DFT results

crystal  symmetry  case  measured  method  remark  result
beta-InSe  P63/mmc  Cu substituting for In, 1 in 16  InSe (P63/mmc): band gap 1.34 eV (as the energy of the lowest free exciton, at 17 K, by optical absorption, on a single crystal)  GW (G0W0@r2SCAN)  doubtful  computed widest gap near the Fermi level 0.514 eV; computed gap between filled and empty levels 0.514 eV
AuHS  Aem2  neutral Vac<sub>Au</sub> center, 48-atom cell  -  HSE06+D3(BJ)  -  computed widest gap near the Fermi level 2.644 eV; computed gap between filled and empty levels 0.000 eV
Rb2NaCrCl6  Fm-3m  Zn substituting for Cr, 1 in 4  -  HSE06  -  computed widest gap near the Fermi level 1.976 eV; net spin moment of the cell 8 μB; largest spin moment on one atom 2.903 μB
CaZnO2  Pnma  -  -  HSE06  -  computed widest gap near the Fermi level 3.765 eV; computed gap between filled and empty levels 3.765 eV
wolframite-type MgWO4  P2/c  -  band gap 4.95 eV (77 K, excitation threshold of thermally stimulated luminescence)  PBE0  -  computed widest gap near the Fermi level 5.613 eV; computed gap between filled and empty levels 5.613 eV
CdRh2O4  Fd-3m  neutral Rh vacancy, 28-atom cell  -  mTASK  -  computed widest gap near the Fermi level 0.938 eV; computed gap between filled and empty levels 0.186 eV
CdZn4O5  I-4m2  -  -  HSE06  -  computed widest gap near the Fermi level 1.891 eV; computed gap between filled and empty levels 1.891 eV
CsB<sub>3</sub>H<sub>3</sub>  Fm-3m  Al<sub>B</sub> center, 1 in 24  -  LDA  -  computed widest gap near the Fermi level 3.508 eV; computed gap between filled and empty levels 3.508 eV